DFT results

cubic CSe2 (space group Pa-3), at 3 GPa / vdW-DF2 (remark: without LO-TO splitting) / highest-frequency Γ mode without LO–TO splitting: 1217 cm^-1
Ti6AgSe8 (space group R-3) / DFT-PBEsol (remark: without LO-TO splitting) / highest-frequency Γ mode without LO–TO splitting: 307 cm^-1
hexagonal NaNi2Ga (space group P63/mmc) / SevenNet-l3i5 (machine-learned potential) (remark: without LO-TO splitting) / highest-frequency Γ mode without LO–TO splitting: 272 cm^-1
wurtzite InN (space group P63mc) / PET-OMat-S+D3(BJ) (machine-learned potential) (remark: without LO-TO splitting) / highest-frequency Γ mode without LO–TO splitting: 556 cm^-1 [expt.: InN (F-43m): highest zone-centre phonon = 457 cm⁻¹ (film, Raman scattering)]
tetragonal ordered ZnSe0.2Te0.8 (space group I-4) / SevenNet-0 (machine-learned potential) (remark: without LO-TO splitting) / highest-frequency Γ mode without LO–TO splitting: 172 cm^-1
orthorhombic Cs2K2HfS4 (space group C222) / PET-MAD-S 1.6 (machine-learned potential) (remark: without LO-TO splitting) / highest-frequency Γ mode without LO–TO splitting: 373 cm^-1
trigonal Nb2Ru (space group P-3m1) / MACE-MPA-0 (machine-learned potential) (remark: without LO-TO splitting) / highest-frequency Γ mode without LO–TO splitting: 236 cm^-1
monoclinic Tl3Ga3Se4Te2 (space group Cm) / PET-MAD-S 1.6+D3(BJ) (machine-learned potential) (remark: without LO-TO splitting) / highest-frequency Γ mode without LO–TO splitting: 292 cm^-1